Simulation summary

Formula	Symmetry	Method	Shear modulus [GPa]	Young's modulus [GPa]	measured
TaOsIr	Cmmm, orthorhombic	r²SCAN	162	418	-
In4Ga3P3Se6	F222, orthorhombic	r2SCAN+rVV10	26	66	-
CoO (cobalt monoxide)	Fm-3m, cubic	r2SCAN+U	79	210	CoO (cubic, Fm-3m): shear modulus 71.3 GPa (single crystal, 298 K, Hill average from single-crystal moduli), Young's modulus 186 GPa (polycrystal, 293 K, isotropic average from single-crystal data)
Ru2O5	Cmmm, orthorhombic	r²SCAN	88	231	-
MnCu2	C2/m, monoclinic	r²SCAN	51	135	-
Na2NbSbO6	R3, rhombohedral	r²SCAN	41	106	-
CuAl2-type iron distannide	-	r²SCAN	61	147	-
MnRhAl2	P4/mmm	r²SCAN	95	229	-
Ti3Mn	Fm-3m	r²SCAN	52	130	-
LiReO4 (lithium perrhenate)	F-43m, cubic	r²SCAN	6	17	-
MgCo2Sn	Fm-3m, cubic	r²SCAN	83	194	-
BaTi2Te4	C2/m, monoclinic	r²SCAN	18	44	-
Ta3Os2C3	I4/mmm, tetragonal	r²SCAN	203.8	510	-
Mn2FeB6	P63/mmc	r²SCAN	233	544	-
HfTaMoFe6	I41md	r²SCAN	103	259	-
Ba2Ru3O9	I23, cubic	r²SCAN	53	135	-
α-manganese(II) telluride	-	r2SCAN+rVV10	27	69	MnTe (F-43m): Young's modulus 34 GPa (film, nanoindentation on the)
Rh3V2O10	P42/mnm, tetragonal	r²SCAN	94	250	-
MoMn3C	Pm-3m	r²SCAN	138	338	-
CaGdTiNbO6	Cc	r²SCAN	79	207	-
In2Ge2O7	Fd-3m	r²SCAN	98	257	-
hexagonal nickel(II) telluride	-	r²SCAN	34	92	-
CoNiB	Pnma, orthorhombic	r²SCAN	106.7	282	-
BeAlON	P63mc, hexagonal	r²SCAN	191	454	-